{"compound": "CrCl2", "space_group": "Pnnm", "method": "MS2", "unit cell dimension a [Å]": 6.108, "unit-cell edge length b [Å]": 6.769, "cell length c [Å]": 3.441, "lab value": "a = 6.621, b = 5.957, c = 3.48 Å (diffraction, on the paper's own axes)"}
{"compound": "rock-salt CaSe", "method": "revPBE", "average volume per atom [Å³/atom]": 27.3}
{"compound": "Na6Si3OS8", "space_group": "P21/c", "method": "B3LYP", "calculated energy band gap [eV]": 4.71, "lab value": "Na6Si3OS8 (monoclinic): band gap = 3.57 eV"}
{"compound": "C15 TaCo2", "method": "optB88-vdW", "net magnetic moment μ [μ_B/atom]": 0.19}
{"compound": "alpha-GeSe", "space_group": "Pnma", "method": "OFR2", "average volume per atom [Å³/atom]": 23.1, "lab value": "volume = 22.91 Å³/atom (diffraction)"}
{"compound": "o-TbMnO3", "method": "r2SCAN+D3", "remark": "without LO-TO splitting", "top zone-centre optical mode [cm⁻¹]": 655, "lab value": "highest zone-centre phonon = 644.4 cm⁻¹ (orthorhombic perovskite, single crystal, 300 K, far-infrared reflectivity)"}
{"compound": "filled skutterudite LaFe4Sb12", "method": "PET-OMat, Reuss's bound at 300 K, on a structure that the potential relaxed and DFT didn't", "bulk modulus [GPa]": 79, "lab value": "bulk modulus = 88.9 GPa (polycrystal, experimental value quoted from Recknagel et al.)"}
{"compound": "spinel CuRh2S4", "space_group": "Fd-3m", "method": "r2SCAN+D3", "unit cell dimension a [Å]": 9.753, "lab value": "a = 9.72 Å (spinel)"}
{"compound": "Bi2ZnB2O7", "space_group": "Pba2", "method": "RPBE", "ΔEf [eV atom⁻¹]": -1.64}
{"compound": "spinel ZnCr2O4", "method": "BLYP", "calculated energy band gap [eV]": 1.70}
{"compound": "L21 Cu2NiSn", "method": "DFT (r2SCAN)", "unit cell dimension a [Å]": 6.004, "lab value": "a = 5.958 Å (Cu2MnAl type)"}
{"compound": "rock-salt YbSe", "space_group": "Fm-3m", "method": "OFR2", "modulus of elasticity in shear (isotropic) [GPa]": 46.2, "polycrystalline Young's modulus E [GPa]": 110, "ν_iso": 0.186, "stiffness matrix element C11 [GPa]": 160, "stiffness matrix element C12 [GPa]": 7.1, "stiffness matrix element C13 [GPa]": 7.1}
{"compound": "skutterudite RhAs3", "method": "revTPSS", "modulus of elasticity in shear (isotropic) [GPa]": 77.0, "polycrystalline Young's modulus E [GPa]": 192, "ν_iso": 0.246, "stiffness matrix element C11 [GPa]": 238, "stiffness matrix element C12 [GPa]": 69.6, "stiffness matrix element C13 [GPa]": 69.6}
{"compound": "akermanite Ca2MgSi2O7", "method": "r2SCAN+rVV10", "average volume per atom [Å³/atom]": 12.6, "lab value": "volume = 12.82 Å³/atom (348 K, diffraction)"}
{"compound": "3C-SiC", "method": "MS2", "unit cell dimension a [Å]": 4.352, "lab value": "a = 4.36 Å (3C, 300 K)"}
{"compound": "cubic Laves phase LaAl2", "space_group": "Fd-3m", "method": "r2SCAN, at 300 K with vibrations", "average volume per atom [Å³/atom]": 22.7}
{"compound": "BaMn2Sb2", "space_group": "I4/mmm", "method": "MS2", "unit cell dimension a [Å]": 4.391, "cell length c [Å]": 13.986, "lab value": "a = 4.397, c = 14.33 Å (tetragonal ThCr2Si2-type, single crystal, 300 K, single-crystal XRD)"}
{"compound": "L12 Cu3Au", "space_group": "Pm-3m", "method": "r2SCANh", "stiffness matrix element C33 [GPa]": 190, "stiffness matrix element C44 [GPa]": 74.4, "stiffness matrix element C66 [GPa]": 74.4, "lab value": "C44 = 66.3 GPa (fcc, single crystal, ordered)"}
{"compound": "α-Co2SiO4", "method": "DFT (r2SCAN)", "unit cell dimension a [Å]": 10.230, "unit-cell edge length b [Å]": 5.980, "cell length c [Å]": 4.782, "lab value": "a = 10.287, b = 5.989, c = 4.778 Å (55 K, diffraction, on the paper's own axes)"}
{"compound": "AgAsSe2", "space_group": "R-3m", "method": "AM05", "average volume per atom [Å³/atom]": 20.6, "lab value": "volume = 22.54 Å³/atom (diffraction)"}
{"compound": "beta-pyrochlore RbOs2O6", "method": "revTPSS", "unit cell dimension a [Å]": 10.177, "lab value": "a = 10.114 Å (β-pyrochlore)"}
{"compound": "NaCl-type LiI", "system": "on the r2SCAN+rVV10 structure", "method": "r2SCAN+rVV10 with independent particles and HSE06's gap, at long wavelengths", "index of refraction": 2.03, "linear birefringence": 0.000, "lab value": "refractive index = 1.95 (activated scintillator)"}
{"compound": "CsCuZrS3", "space_group": "Cmcm", "method": "hybrid DFT (HSE06)", "calculated energy band gap [eV]": 1.57, "lab value": "band gap = 1.42 eV (diffuse reflectance)"}
{"compound": "Cd4P2I3", "space_group": "Pbca", "method": "DFT (LDA)", "unit cell dimension a [Å]": 12.315, "unit-cell edge length b [Å]": 12.791, "cell length c [Å]": 12.429, "lab value": "a = 12.654, b = 12.89, c = 12.725 Å (diffraction, on the paper's own axes)"}
{"compound": "carlinite (Tl2S)", "method": "r2SCAN+D4", "ΔEf [eV atom⁻¹]": -0.43, "lab value": "Tl2S (R-3): formation enthalpy = -97.1 kJ/mol (298 K)"}
{"compound": "SrFe2As2", "space_group": "I4/mmm", "method": "revTPSS", "ΔEf [eV atom⁻¹]": -0.56}
{"compound": "LuAu2", "space_group": "I4/mmm", "method": "DFT (PBE)", "average volume per atom [Å³/atom]": 20.4}
{"compound": "NH6AsO4", "space_group": "I-42d", "method": "MS2", "ΔEf [eV atom⁻¹]": -0.89, "lab value": "formation enthalpy = -1052 kJ/mol, or -0.9086 eV/atom (298 K)"}
{"compound": "LuNi", "space_group": "Pnma", "method": "PET-OMat (a learned potential that was trained on PBE), at its own relaxed structure and not DFT's", "ΔEf [eV atom⁻¹]": -0.52, "lab value": "formation enthalpy = -95 kJ/mol (give or take 0.023, by high-temperature direct synthesis calorimetry)"}
{"compound": "Cu12Sb4S13 tetrahedrite", "method": "rVV10", "average volume per atom [Å³/atom]": 19.7, "lab value": "volume = 19.00 Å³/atom (295 K, diffraction)"}
{"compound": "Ca3Fe2Si3O12", "space_group": "Ia-3d", "method": "r2SCAN+U, at 300 K with vibrations", "average volume per atom [Å³/atom]": 11.1, "lab value": "volume = 10.97 Å³/atom (293 K, diffraction)"}
{"compound": "Pd2ZrSn", "space_group": "Fm-3m", "method": "OFR2", "ΔEf [eV atom⁻¹]": -0.74}